Simulation summary

orthorhombic TaVSe₄ [Cmmm, No. 65]; DFT-PBE; lattice constant a 8.665 Å; lattice constant b 8.858 Å; lattice constant c 3.572 Å; density 6.636 g/cm³; mean distance to the nearest neighbour 2.515 Å; shortest distance from V to its first shell of neighbours 2.477 Å
rhombohedral Al₂GaYO₆ [R3, No. 146], ordered R3 structure with 100% unlike-atom pairs; DFT-PBE; lattice constant a 5.152 Å; lattice constant c 13.49 Å; density 4.957 g/cm³; mean distance to the nearest neighbour 1.950 Å
spherocobaltite (CoCO₃); DFT-PBEsol (remark: not the ground state); lattice constant a 4.607 Å; lattice constant c 14.61 Å; density 4.412 g/cm³; mean distance to the nearest neighbour 1.448 Å [lab value: a = 4.659, c = 14.957 Å (G0_1), density 4.13 g/cm³ (sphaerocobaltite)]
Be3MnAu3Hg [R3]; DFT-PBEsol; lattice constant a 7.081 Å; lattice constant c 7.729 Å; density 12.96 g/cm³; mean distance to the nearest neighbour 2.437 Å
trigonal MoW₂S₄Se₂ [P3m1, No. 156], -1% uniaxial strain parallel to [0001]; PBE+D3(BJ); lattice constant a 3.199 Å; lattice constant c 18.23 Å; density 7.704 g/cm³; mean distance to the nearest neighbour 2.434 Å; shortest distance from Se to its first shell of neighbours 2.526 Å; longest distance from Se to its first shell of neighbours 2.528 Å
rhombohedral HfAl₂BaO₆ [R32, No. 155], under 6 GPa; DFT-PBEsol; lattice constant a 5.277 Å; lattice constant c 12.89 Å; density 7.465 g/cm³; mean distance to the nearest neighbour 1.969 Å; mean distance from the Al site to its 6 nearest neighbours 1.915 Å
hexagonal MgNi₄Si [P6̄m2, No. 187], under 10 GPa; DFT-PBEsol; lattice constant a 3.920 Å; lattice constant c 4.828 Å; density 7.422 g/cm³; mean distance to the nearest neighbour 2.294 Å; mean distance from the Si site to its 11 nearest neighbours 2.448 Å
orthorhombic Ag₅PS₄Cl₂ [Amm2, No. 38]; DFT-PBEsol; lattice constant a 7.305 Å; lattice constant b 11.11 Å; lattice constant c 6.068 Å; density 5.190 g/cm³; mean distance to the nearest neighbour 2.321 Å [lab value: a = 7.409, b = 11.143, c = 6.258 Å (diffraction, on the paper's own axes)]
tetragonal ordered Al₀.₂Sc₀.₈N [I4/m, No. 87], -0.75% uniaxial strain parallel to [001]; DFT-PBEsol; lattice constant a 6.959 Å; lattice constant c 4.396 Å; density 4.320 g/cm³; mean distance to the nearest neighbour 2.159 Å; shortest distance from Sc to its first shell of neighbours 2.185 Å; longest distance from Sc to its first shell of neighbours 2.267 Å
rhombohedral Pt₅MnNd₃ [R3̄, No. 148]; DFT-PBE; lattice constant a 8.483 Å; lattice constant c 18.25 Å
trigonal ordered In₀.₇₅Ga₀.₂₅Sb [P3m1, No. 156], ε_biax = +4.5% in the (0001) plane; DFT-PBEsol; lattice constant a 4.730 Å; lattice constant c 14.61 Å; density 5.284 g/cm³; mean distance to the nearest neighbour 2.801 Å; shortest distance from In to its first shell of neighbours 2.839 Å; longest distance from In to its first shell of neighbours 2.872 Å
Si3C2 [Cm], +0.8% uniaxial strain along [010]; DFT-PBE; lattice constant a 18.12 Å; lattice constant b 2.943 Å; lattice constant c 4.685 Å; density 2.977 g/cm³; mean distance to the nearest neighbour 1.861 Å; shortest distance from Si to its first shell of neighbours 1.852 Å
orthorhombic ZnMg₅O₆ [Cmmm, No. 65], under 8 GPa; DFT-PBEsol; lattice constant a 4.160 Å; lattice constant b 12.48 Å; lattice constant c 4.159 Å; density 4.351 g/cm³; mean distance to the nearest neighbour 2.070 Å; shortest distance from Mg to its first shell of neighbours 2.061 Å
orthorhombic SnMgH₃ [Cmcm, No. 63]; DFT-PBEsol; lattice constant a 3.866 Å; lattice constant b 12.85 Å; lattice constant c 4.841 Å; density 4.034 g/cm³; mean distance to the nearest neighbour 2.016 Å; shortest distance from Sn to its first shell of neighbours 2.189 Å
CuInO2 [P4mm], at 8 GPa; DFT-PBE; lattice constant a 3.926 Å; lattice constant c 2.991 Å; density 7.580 g/cm³; mean distance to the nearest neighbour 2.087 Å; shortest distance from O to its first shell of neighbours 1.963 Å; longest distance from O to its first shell of neighbours 2.461 Å
tetragonal ordered FeS₀.₅Se₀.₅ [P4/nmm, No. 129]; rev-vdW-DF2 (remark: doubtful); lattice constant a 3.600 Å; lattice constant c 10.47 Å; density 5.450 g/cm³; mean distance to the nearest neighbour 2.233 Å; shortest distance from S to its first shell of neighbours 2.169 Å; longest distance from S to its first shell of neighbours 2.169 Å